crystal	space group	case	observed	functional	remark	result
Pd5Co	Cmmm	-	-	r²SCAN	-	shear modulus G 65 GPa; Young's modulus E 174 GPa
In7YN8	P3m1	-	-	r²SCAN+rVV10	-	shear modulus G 49 GPa; Young's modulus E 132 GPa
PtTe2 (platinum ditelluride)	R-3m	-	-	HSE06, intrinsic part, bands filled at 300 K	-	spin Hall conductivity (HSE06) 41 ħ/e S/cm; SHC for spin along the spin-current direction (HSE06) 23 ħ/e S/cm
wurtzite InP	P63mc	(21-30) surface	InP (F-43m): surface energy = 0.86 J/m² ((110) face, fracture surface energy)	r²SCAN+rVV10	-	E_surf 0.77 J/m²
Zn2I5Cl	C2	-	-	r²SCANh	-	computed E_gap 2.87 eV
ZnNiO2	P4/mmm	temperature: 300	-	r²SCAN+U	without scattering by spins	lattice thermal conductivity along the most conductive direction at 300 K (BTE, r2SCAN+U) 20.41 W m⁻¹ K⁻¹; r2SCAN+U BTE mean phonon thermal conductivity at 300 K neglecting phonon-isotope scattering 20.16 W m⁻¹ K⁻¹; BTE-calculated LTC along the a axis at 300 K using r2SCAN+U 20.41 W m⁻¹ K⁻¹; κ_lat,b (300 K, BTE, r²SCAN+U) 20.41 W m⁻¹ K⁻¹; lattice thermal conductivity along the c axis at 300 K (BTE, r2SCAN+U) 18.56 W m⁻¹ K⁻¹
Cs2SnGe	P-42c	-	-	r²SCAN	-	magnetic moment 0.00 μB/atom
Ga2CaTe4	R-3m	-	-	HSE06+D3	-	magnetic moment 0.00 μB/atom
ZnCdTe2	I-42d	-	-	HSE06+D3	without LO-TO splitting	top zone-centre optical mode 193 cm-1
α-germanium monosulfide	-	-	volume = 20.48 Å³/atom (diffraction)	r²SCAN+D4	-	volume 21.8 Å³ per atom
CdCs2SiO4	C222_1	-	-	r²SCAN+rVV10	-	compression modulus 57 GPa
CF4	I-43m	(211) surface	-	r²SCAN+rVV10	-	E_surf 0.07 J/m²
BaZnSiO4 (barium zinc orthosilicate)	Pna2_1	-	-	r²SCAN	-	maximum longitudinal piezoelectric constant e33 0.28 C/m2; piezoelectric charge coefficient d33 along the direction of its maximum 3.9 pC/N; highest longitudinal piezoelectric g constant 40.7 mV m/N; largest shear piezoelectric strain constant 7.6 pC/N; hydrostatic charge constant (dh) 0.1 pC/N; max. k_t² 0.6 %
Ba3Be4Si4B4O21	Pmn21	-	-	r²SCAN	-	compression modulus 97 GPa
elpasolite-type InAgCs2F6	-	(1 1 1) surface plane	-	r²SCAN	may be polar	E_surf 0.64 J/m²
FeB (iron monoboride)	Pnma	-	formation enthalpy = -71.1 kJ/mol, or -0.368 eV/atom (298 K)	PBEsol	-	E_f -0.44 eV/atom
WSeS	P31m	-	-	r²SCAN+rVV10	-	E_f -0.59 eV/atom
Al2VS4	R-3m	-	-	r²SCAN+rVV10	-	volume 19.9 Å³ per atom
Ti4ScN5	I4/m	-	-	isotropic Eliashberg theory in PBEsol	-	superconducting transition temperature from isotropic Eliashberg theory 6.8 K
RhVO4 (rhodium vanadate)	Cmcm	-	-	r²SCAN+U	-	volume 12.0 Å³ per atom
Np3La2O8Se	P-3m1	-	-	r²SCAN+U	-	ω_max(Γ) without LO-TO splitting 563 cm-1; strength of the most intense infrared absorption line normalised to the summed strength of all lines 51 %; band strength A of the most intense infrared absorption 6505 km/mol per formula unit; total integrated infrared absorption intensity per unit volume 57.53 km/mol per Å³; wavenumber of the most intense infrared absorption band 281 cm-1
Pb2In4Cd2Mn	P-1	-	-	r²SCAN	-	ρ 8.47 g/cm³; energy above the lowest-energy combination of other phases 63 meV/atom; cohesive energy (E_coh) 2.25 eV/atom; total DOS at the Fermi energy 0.42 per eV per atom
Sc2OSe2	C2/m	-	-	r²SCAN+rVV10	-	shear modulus G 50 GPa; Young's modulus E 124 GPa
AgNbO3	R-3	(10-17) surface	-	r²SCAN	-	E_surf 0.50 J/m²
Sc5HfN5	C2/m	-	-	r²SCAN	-	lowest principal value of ρe-ph at 300 K from the r2SCAN functional 18.36 μΩ-cm
1T-Nb2CS2	-	-	-	vdW-DF-cx	-	E_f -1.01 eV/atom
Hf3ZrNb2Al2	Pmmm	(100) surface	-	r²SCAN	-	E_surf 1.93 J/m²
CdNa4P2	R-3m	-	-	HSE06	-	computed E_gap 1.46 eV
Sn2S3 (tin sesquisulfide)	R-3m	-	-	r²SCAN+rVV10	-	magnetic moment 0.00 μB/atom
Li3MgZrNb3W4O24	Pmm2	-	-	HSE06	-	computed E_gap 3.68 eV
KMgBr3	R-3	-	-	r²SCAN+rVV10	-	magnetic moment 0.00 μB/atom
Hg2TeF5	P4_12_12	-	-	r²SCAN	-	transparency bandwidth above the lowest plasmon energy 2.89 eV; width of the energy window where the principal components of Re ε differ in sign 1.86 eV; C*ab 68; L* colour parameter 59; CIE a* 33; CIE b* 59